Calculated properties

Li2HgSiSSe3 (P1), P1 order with 50% unlike pairs
functional: HSE06 hybrid DFT
volume per atom: 23.2 A^3/atom

RbAuF₄ (rubidium tetrafluoroaurate(III)) (P4/mmm), at a pressure of 10 GPa
functional: r2SCAN meta-GGA
volume per atom: 16.8 A^3/atom
expt.: RbAuF4 (I4/mcm) at ambient pressure: volume 18.86 Å³/atom (diffraction)

TaTe₃Se (Ama2)
functional: optB88-vdW
volume per atom: 29.0 A^3/atom

Ta₂NbGe₃C₆ (P3m1)
functional: DFT (PBEsol)
volume per atom: 13.0 A^3/atom

C₄H₄GaI₃N₂ (P-1), biaxially strained by +1.6% in the (001) plane
functional: rVV10
volume per atom: 19.5 A^3/atom
expt.: unstrained C4H4GaI3N2 (P-1): volume 19.56 Å³/atom (123 K, diffraction)

KAl₂TaO₆ (R-3)
functional: HSE06 hybrid DFT
volume per atom: 12.0 A^3/atom

Cd₅Mg₃S₇Te (Cm)
functional: r2SCAN meta-GGA
volume per atom: 25.4 A^3/atom

ordered Cs₂.₅K₀.₅Sb (P-6m2)
functional: r2SCAN meta-GGA
volume per atom: 53.8 A^3/atom

Na₈Mo₂N₄SO₃ (P1), at a pressure of 2.5 GPa
functional: DFT (PBEsol)
volume per atom: 15.3 A^3/atom

MnFe3PtCo (Pmm2)
functional: DFT-LDA
remark: doubtful
volume per atom: 10.9 A^3/atom

Nb₁₅Ga (Pm-3m)
functional: DFT (PBEsol)
volume per atom: 17.3 A^3/atom

Na2SnBrI3 (I4mm)
functional: HSE06 hybrid DFT
volume per atom: 43.8 A^3/atom

PdAgCuO₄ (Imma), biaxially strained by -0.5% in the (001) plane
functional: r2SCAN meta-GGA
volume per atom: 11.8 A^3/atom

KAuCdTe₂ (P2/c)
functional: PET-MAD-S 1.6 (machine-learned potential)
volume per atom: 34.7 A^3/atom

Rb2TlAs (Amm2)
functional: WC
volume per atom: 38.8 A^3/atom

TiTaNbN₃ (P3m1), at a pressure of 6 GPa
functional: r2SCAN meta-GGA
volume per atom: 10.1 A^3/atom